First-principles data

Calculations on Nb3NiSi3 [C2/m] with r2SCAN meta-GGA yield an enthalpy of formation of -0.69 eV/atom.
Calculations on KNO2 [Imm2] with r2SCAN meta-GGA yield a volume of 18.4 Å³ per atom. In experiments on KNO2 (Cm), the volume is 18.41 Å³/atom (diffraction).
Calculations on thortveitite-type cadmium pyroarsenate with r2SCAN meta-GGA yield an enthalpy of formation of -1.42 eV/atom.
With r2SCAN meta-GGA, we obtain for AgAlTi2O6 [R-3] a crystal density of 4.95 g cm⁻³ and a cohesive energy per atom of 6.07 eV/atom.
With r2SCAN meta-GGA, we obtain for orthorhombic Y2Ru2SnC [#71] a crystal density of 6.99 g cm⁻³, a cohesive energy per atom of 5.74 eV/atom and a density of states at the Fermi level of 0.258 per eV per atom.
Calculations on the tetragonal LiHg4Po5 (110) surface [#82] with r2SCAN+rVV10 yield an E_surf of 0.22 J/m2.
With r2SCAN meta-GGA, we obtain for the rhombohedral Ac3Pd2As2 (10-17) surface [#166] an E_surf of 0.71 J/m2.
Calculations on tetragonal NpSbO [#129] (face: (0 0 1)) with PET-OMat, on slabs that it relaxed and DFT didn't yield a Wulff-averaged surface energy from slabs optimized solely with a machine-learned force field of 0.49 J/m2, a Wulff area fraction of the predominant crystal form, from slabs optimized solely with a machine-learned interatomic potential of 31 %, a flatness of the equilibrium crystal shape from slabs relaxed only with a machine-learned interatomic potential of 1, an elongation ratio of the Wulff construction (ML-potential-relaxed slabs, no DFT relaxation) of 1.15, an ECS sphericity from surface slabs optimised with an ML potential alone of 0.92 and a {001} area fraction of the Wulff shape (slabs relaxed by MLIP only) of 2 %.
Calculations on GaSb, doped with 10^18.83 cm⁻³ Be, grown at 400 °C with anion share 0.7 with HSE (33% exact exchange) defect energies in mass action yield a log10 of the p-type carrier density in 1/cm³ of 18.83 and a dopant chemical potential relative to saturation of -0.230 eV.
With r2SCAN+rVV10, we obtain for Pb3Mg4TiO12 [P1] an enthalpy of formation of -2.19 eV/atom.
With band alignment in G0W0 (on r2SCAN's bands), we obtain for the 2H-lead iodide (0001) surface [#164] a G₀W₀ ionisation potential (IP) of 7.35 eV and an E_vac − E_CBM (G0W0, most stable face) of 3.86 eV.
Calculations on the (10-14) surface of α-MgCl2 [R-3m] with r2SCAN+rVV10 yield an ionization energy (IE) calculated with a semilocal XC functional of 7.97 eV and an electron affinity χ from a semilocal functional of 1.62 eV.
With r2SCAN meta-GGA, we obtain for orthorhombic Ho2RuPt [#71] an enthalpy of formation of -0.91 eV/atom.
Calculations on GaAs with Be impurities at 10^20.4 cm⁻³, grown at 900 °C under conditions corresponding to 0.8 on a scale from anion-poor (0) to anion-rich (1) with VASP (PBEsol with hybrid band edges) yield a log10 of the p-type carrier density in 1/cm³ of 20.25, an EA − EV of 0.0202 eV, a log₁₀(solubility/cm⁻³) of 20.23 and a dopant chemical potential relative to saturation of 0.0581 eV.
With r2SCAN meta-GGA, we obtain for tetragonal RbAu4Sn5 [#82] a crystal density of 8.35 g cm⁻³, a decomposition energy ΔEd (compound minus competing phases) of 87 meV per atom, a cohesive energy per atom of 3.20 eV/atom and a density of states at the Fermi level of 0.38 per eV per atom.
With r2SCAN+rVV10, we obtain for orthorhombic ruthenium diboride a volume of 8.9 Å³ per atom. In the lab, it shows a volume of 8.97 Å³/atom (diffraction).